Calculated properties

As measured, SiC (phase not stated) has a Debye temperature of 1200 K (298 K). At the GGA-PBEsol level, 8H-SiC (P6_3mc) (starting from the P63mc structure) shows a Debye temperature ΘD from the average sound velocity of 1146 K.
According to PBE+D3, orthorhombic Ge1 O2 (Fddd) has an electron effective mass of 0.40 m₀.
According to GGA-PBEsol, orthorhombic O8 Si1 Zr3 (Pmmm) has an electron effective mass of 0.90 m₀.
At the GGA-PBEsol level, K2VNbO6 (P4/mmm) shows a volume per atom of 11.8 Å3/atom.
Experiment gives Ca2N (R-3m) a volume of 24.02 Å³/atom (298 K, diffraction). According to r²SCAN+rVV10, Ca2N (R-3m) has a volume per atom of 23.8 Å3/atom.
At the r²SCAN+rVV10 level, Ga2NI (P-6m2) (on the lattice of Ga2NBr) shows an electronic DOS in a window of about ±0.2 eV centered on the Fermi energy of 0.160 states/eV per atom.
According to GGA-PBE, a sheet of Se2 Ti1 (in-plane εxx = εyy = -1%) (remark: without LO-TO splitting) has a highest phonon wavenumber at q = 0 (without LO–TO splitting) of 303 1/cm.
According to GGA-PBE, MoAl2 (Fm-3m) has a heat of formation of 0.44 eV per atom.
According to rev-vdW-DF2, monoclinic H12 N6 Ni1 O4 (C2/m) (+1.2% strain applied along the [010] axis) (remark: doubtful) has a hole effective mass (harmonic mean over directions) of 2.943 m₀.
At the PBE+D3(BJ) level, rhombohedral Sb16 Te3 (R-3m) ((0001) biaxial strain, ε = +2%) shows an electronic DOS in a window of about ±0.4 eV centered on the Fermi energy of 0.228 states/eV per atom, a strain energy per atom of 6.514 meV per atom and an average of the two in-plane principal stresses (tension taken as positive) of 1.711 GPa.
At the GGA-PBEsol level, AlVC2 (P3m1) shows a net magnetic moment μ of 0.02 Bohr magnetons per atom.
At the HSE06 hybrid DFT level, Ga3AlAs3Sb (P3m1) shows a calculated band-gap energy of 0.38 eV.
According to PET-MAD-S 1.6 (machine-learned potential), rhombohedral N5 Nb2 Ta1 Zr2 (R3m) has a lowest zone-center optical phonon frequency (negative if imaginary) of 83.06 1/cm.
According to GGA-PBEsol, monoclinic Al1 B1 In2 N4 (Pm) has an avg. NN distance at the B site (4 neighbors) of 1.742 Å.
According to GGA-PBEsol, ZrO2 (P42/nmc) (+2% uniaxial strain along [110]) has an electron effective mass of 0.75 m₀.
According to GGA-PBE, trigonal Be2 Cd2 S3 Te1 (P3m1) has a volumetric mass density of 4.388 g/cm3, a ⟨dNN⟩ of 2.300 Å, a lattice constant a of 3.905 Å, a c-axis lattice parameter of 13.37 Å and an avg. NN distance at the Be site (4 neighbors) of 2.271 Å.
According to PBE+U, orthorhombic Hf1 O6 Pb2 Ti1 (Amm2) has a hole effective mass (harmonic mean over directions) of 0.559 m₀.
According to GGA-PBE, a sheet of Fe1 Se1 (uniaxial Δa/a0 = -1%, with a the shortest lattice vector) (remark: doubtful) has a WF of 4.37 eV.
In experiments on YN (Fm-3m), the formation enthalpy is -71 kcal/mol (298 K). According to PET-OMAD-S (machine-learned potential), rock-salt YN (Fm-3m) has a heat of formation of -1.88 eV per atom.
According to r2SCAN meta-GGA, hexagonal C1 Si3 Y5 (P6_3/mcm) (+1.2% strain applied along the [1-100] axis) (remark: doubtful: the average over energy may be far from the value at the Fermi level itself, and can even change the other way) has an electronic DOS in a window of about ±0.4 eV centered on the Fermi energy of 0.502 states/eV per atom.
According to SevenNet-0 (machine-learned potential), YLi3 (Fm-3m) has a VRH shear modulus G of 8.95 GPa, a VRH-averaged elastic modulus E of 23.77 GPa, a stiffness matrix element C11 of 31.38 GPa, a stiffness matrix element C12 of 18.75 GPa, a stiffness matrix element C44 of 11.31 GPa and a ν_VRH of 0.327.
At the PBE+D3(BJ) level, Ga2TeSe (R3m) (+2.25% uniaxial strain along [1-100]) shows a lowest zone-center optical phonon frequency (negative if imaginary) of 48.75 1/cm.
In the lab, LiNbO2 (P63/mmc) shows a volume of 9.66 Å³/atom (diffraction). According to r2SCAN meta-GGA, LiNbO2 (P63/mmc) has a volume per atom of 9.5 Å3/atom.
At the rigid-ion Morse (force field) level, rhombohedral Al1 Cu1 O6 Ti2 (R3) shows a stiffness matrix element C44 of 54.67 GPa, a ν_VRH of 0.313, a speed of sound (longitudinal, polycrystalline) of 7.744 km s⁻¹, an aggregate shear-wave velocity VS of 4.044 km s⁻¹ and a Debye temperature ΘD from the average sound velocity of 635.9 K.
At the PET-MAD-S 1.6 (machine-learned potential) level, tetragonal K2 O6 Sb1 Ta1 (P4/mmm) shows a lowest zone-center optical phonon frequency (negative if imaginary) of 35.78 1/cm.
At the GGA-PBE level, hexagonal Cu6 Pt1 Rh1 (P-6m2) shows an electronic DOS in a window of about ±0.2 eV centered on the Fermi energy of 0.575 states/eV per atom.
According to HSE06 hybrid DFT, a sheet of Ge1 S1 Se1 (uniaxial strain εyy = -1.2%, y in-plane and ⊥ shortest lattice vector) has a calculated band-gap energy of 0.52 eV.
At the GGA-PBEsol level, rhombohedral B6 N5 P1 (R3) shows a stiffness matrix element C13 of 67.38 GPa, a stiffness matrix element C33 of 811.7 GPa, a stiffness matrix element C44 of 250.4 GPa, a ν_VRH of 0.144, an estimated Vickers hardness (empirical correlation) of 44.66 GPa and a speed of sound (longitudinal, polycrystalline) of 14.52 km s⁻¹.
According to r²SCAN0, rutile-type VF2 ((001) biaxial strain, ε = -0.5%) has a net magnetic moment μ of 1.00 Bohr magnetons per atom.
At the PET-OMat-S (machine-learned potential) level, tetragonal Fe1 Ni1 Si1 V1 (I-4m2) (P = 8 GPa) shows a volume per atom of 11.0 Å3/atom.
According to GGA-PBEsol, SrHfO3 (R3m) (at 10 GPa) has a volume per atom of 13.2 Å3/atom.
In the lab, unstrained Bi4Te3 (R-3m) shows a volume of 34.22 Å³/atom (diffraction). At the DFT-LDA level, pilsenite (Bi4Te3) ((0001) biaxial strain, ε = -1.5%) shows a volume per atom of 32.7 Å3/atom.